Within DFT (PBEsol), GaIn3N3Sb (Pm) is found to have a volume of 18.9 Å³ per atom.
GePd3Pt3Si2 (Amm2) ((001) biaxial strain, ε = +1.2%) was studied in PET-OMat-S (machine-learned potential), where its volume equals 15.1 Å³ per atom.
Within DFT (PBEsol), chalcopyrite CuGaSe2 (I-42d) (+0.8% biaxial strain in the (001) plane) is found to have a volume of 21.7 Å³ per atom. In experiments on unstrained CuGaSe2 (I-42d), the volume is 21.76 Å³/atom (293 K, diffraction).
Within DFT-LDA, NaCl-type SSc is found to have a volume of 16.5 Å³ per atom. In experiments on SSc (Fm-3m), the volume is 17.23 Å³/atom (diffraction).
SeSnTe4Zn4 (P4mm) was studied in DFT-LDA, where its volume equals 25.2 Å³ per atom.
Within PET-OMat-S (machine-learned potential), As4B2Ba3 (P212121) (external pressure of 2 GPa) is found to have a volume of 30.4 Å³ per atom.
B8N7Sb (Fmm2) was studied in rev-vdW-DF2, where its volume equals 10.5 Å³ per atom.
AlCoMnTa (F-43m) was studied in DFT-LDA, where its volume equals 12.4 Å³ per atom.
Within PBEsol+D3(BJ), C3PbSi2 (Imm2) (uniaxial strain ε = +0.8% along [010]) is found to have a volume of 12.4 Å³ per atom.
Within PET-OMat-S (machine-learned potential), AgAuZn6 (R-3m) is found to have a volume of 15.6 Å³ per atom.
C6Si5Ta (R3) was studied in GFN1-xTB (tight binding), where its volume equals 11.8 Å³ per atom.
Within PET-OMAD-S (machine-learned potential), Pb2Se3Sn (P-3m1) (external pressure of 2 GPa) is found to have a volume of 26.7 Å³ per atom.